First-principles data

- Zr3SnO8 in No. 3: DD-RSH-CAM with spin-orbit coupling calculated electronic band gap 6.40 eV
- LiCuO in No. 139: hybrid DFT (HSE06) calculated electronic band gap 2.29 eV
- Zn8Ga15SbO32 in No. 166: r2SCANh calculated electronic band gap 1.88 eV
- SnGeSi2 in No. 122: hybrid DFT (HSE06) calculated electronic band gap 1.05 eV
- spinel cadmium gallium oxide: hybrid DFT (HSE06) calculated electronic band gap 3.41 eV [expt.: band gap 3.5 eV (powder, diffuse reflectance)]
- Tl24Mg3ZnCl32 in No. 221: HSEsol calculated electronic band gap 3.23 eV
- 2H-tantalum disulphide in No. 194: rev-vdW-DF2 calculated electronic band gap 0.00 eV
- Rb2GeSe3 in No. 12: DD-r2SCANH with spin-orbit coupling calculated electronic band gap 3.34 eV
- CuCd15Se16 in No. 229: B3LYP calculated electronic band gap 0.00 eV
- BaSrPb2O6 in No. 26: hybrid DFT (HSE06) calculated electronic band gap 1.09 eV
- VCo2Ni in No. 123: DFT (r2SCAN) calculated electronic band gap 0.00 eV
- monoclinic chromic bromide: hybrid DFT (HSE06) calculated electronic band gap 2.92 eV [expt.: CrBr3 (R-3): optical gap 1.48 eV (1.6 K, photoluminescence)]